First-principles data

Formula	Symmetry	Method	Remark	Formation energy from the elements [eV/atom]	experiment
GeSiO$_4$	P$\bar{4}$2$_1$m	vdW-DF-C09	doubtful: it includes the strain energy of another functional's geometry	-2.28	-
Cs3RbLi2In2Cl12	R3m	DFT-PBEsol	-	-1.71	-
Fe$_2$CoNi	P4/mmm	DFT-PBE	doubtful: it includes the strain energy of another functional's geometry	0.00	-
Mo2WVS8	Pmm2	DFT-PBE	doubtful: it includes the strain energy of another functional's geometry	-0.89	-
TaS$_2$	R$\bar{3}$m	MACE-MPA-0 (machine-learned potential)	doubtful: it includes the strain energy of another functional's geometry	-1.02	TaS2 (P63/mmc): formation enthalpy = -354 kJ/mol (powder, Kubaschewski's thermochemical tables)
Ta3Nb3C5N	C2	DFT-PBE	-	-0.33	-
La$_2$Pt$_3$AuSn$_4$	Amm2	DFT-PBE	doubtful: it includes the strain energy of another functional's geometry	-0.76	-
ScAlO$_3$	C2/m	MACE-MPA-0 (machine-learned potential)	-	-3.34	-
V$_3$GeN	Cmcm	WC	doubtful: it includes the strain energy of another functional's geometry	-0.91	-
FeRh2Ni	P-6m2	revPBE	doubtful: it includes the strain energy of another functional's geometry	0.14	-
ZrV$_2$O$_6$H$_2$	P$\bar{3}$m1	DFT-PBEsol	doubtful: it includes the strain energy of another functional's geometry	-2.06	-
In4As3Sb	P-43m	DFT-r2SCAN	-	-0.34	-